Calculated properties

r2SCAN meta-GGA gives Gd3CdN [Pm-3m] a modulus of elasticity in shear of 55 GPa and an elastic modulus of 135 GPa.
r2SCAN meta-GGA gives Rb₄Ge₄Si₃O₁₆ [R3m] a formation energy per atom of -2.32 eV per atom.
As measured, LiAlO2 (P41212) has a formation enthalpy of -1190 kJ/mol (298 K, Kubaschewski's thermochemical tables). r2SCAN meta-GGA predicts that δ-lithium aluminate has a formation energy per atom of -2.94 eV per atom.
r2SCAN+rVV10 predicts that Al₃Bi₂Na₂F₁₇ [P-1] (without spin polarization) has a compression modulus of 58 GPa.
r2SCAN meta-GGA predicts that Ni₂MgF₆ [P4₂/mnm] has a highest magnetic moment on any atom of 1.72 μ_B, a volume magnetization μ0M of 0.00 T and an energetic preference for ferromagnetism over the lowest-lying alternative ordering of -13 meV per magnetic atom.
r2SCAN meta-GGA gives Nb₂NaO₄ [Pnnm] a ρ_calc of 5.10 g cm⁻³, a cohesive energy of 6.17 eV per atom and a DOS(EF) of 0.46 per eV per atom.
DFT (PBEsol) predicts that Zr8CuCd [P4/mmm] has an atomic volume of 20.8 Å³ per atom.
r2SCAN meta-GGA predicts that Hg₅Ag₂Pt₁₀Ba₂ [C2] has a compression modulus of 131 GPa.